{"compound": "N₇Ti₆Zr", "space_group": "No. 166", "method": "LDA", "computed energy gap [eV]": 0.00}
{"compound": "KLiN₂Sn", "space_group": "No. 115", "system": "+1% biaxial strain in the (100) plane, other dimensions held", "method": "GW (G0W0 from PBEsol)", "computed energy gap [eV]": 1.18}
{"compound": "B20 ruthenium monosilicide", "system": "+0.75% biaxial strain in the (110) plane", "experiment": "unstrained RuSi (P213): band gap = 0.26 eV (electrical transport)", "method": "PBE0@PBE", "remark": "doubtful: the step to a band edge, which was taken from another method's bands, may not hold here", "computed energy gap [eV]": 0.82}
{"compound": "AlCr₂SnTi₄", "space_group": "No. 166", "method": "PBEsol", "computed energy gap [eV]": 0.00}
{"compound": "LaYTa2O8", "space_group": "P2", "system": "+1.5% shear strain between [010] and [100]", "method": "HSE06@PBE", "computed energy gap [eV]": 5.86}
{"compound": "C₃Si₂Sn", "space_group": "No. 156", "system": "-3% biaxial strain in the (0001) plane, other dimensions held", "method": "PBEsol", "remark": "doubtful: the gap is so narrow that the bands may be crossed or inverted", "computed energy gap [eV]": 0.03}
{"compound": "ClI₂K₃", "space_group": "No. 164", "system": "-2.4% biaxial strain in the (11-20) plane", "method": "r²SCAN", "computed energy gap [eV]": 4.52}
{"compound": "Pb4S3Se", "space_group": "R-3m", "system": "-4.5% biaxial strain in the (0001) plane, other dimensions held", "method": "PBEsol", "computed energy gap [eV]": 0.00}
{"compound": "PbSb2O6-type SrSb2O6", "space_group": "P-31m", "experiment": "band gap = 5.0 eV (powder, optical)", "method": "PBE0@PBE", "computed energy gap [eV]": 5.21}
{"compound": "C₂SiZr", "space_group": "No. 186", "method": "HSE06@PBE", "computed energy gap [eV]": 1.37}
{"compound": "NiPtW₂", "space_group": "No. 47", "system": "+1.5% biaxial strain in the (001) plane, other dimensions held", "method": "PBEsol", "computed energy gap [eV]": 0.00}
{"compound": "ordered Na₀.₅Li₀.₅Ta₀.₅Nb₀.₅O₃", "space_group": "No. 5", "system": "+2% biaxial strain in the (100) plane, other dimensions held", "method": "PBEsol", "computed energy gap [eV]": 3.76}
{"compound": "C₂HfSi", "space_group": "No. 156", "system": "-1% uniaxial strain along [0001]", "method": "AM05", "computed energy gap [eV]": 1.33}
{"compound": "F₅OPb₂", "space_group": "No. 12", "method": "mBJ", "computed energy gap [eV]": 1.53}
{"compound": "WMo2C3", "space_group": "P-6m2", "system": "-1% uniaxial strain along [1-100]", "method": "PBEsol", "computed energy gap [eV]": 0.00}
{"compound": "silica (SiO₂)", "space_group": "No. 141", "system": "at 1.5 GPa", "experiment": "SiO2 (phase not stated) at ambient pressure: band gap = 9.0 eV (indirect)", "method": "HSE06@PBE", "computed energy gap [eV]": 7.95}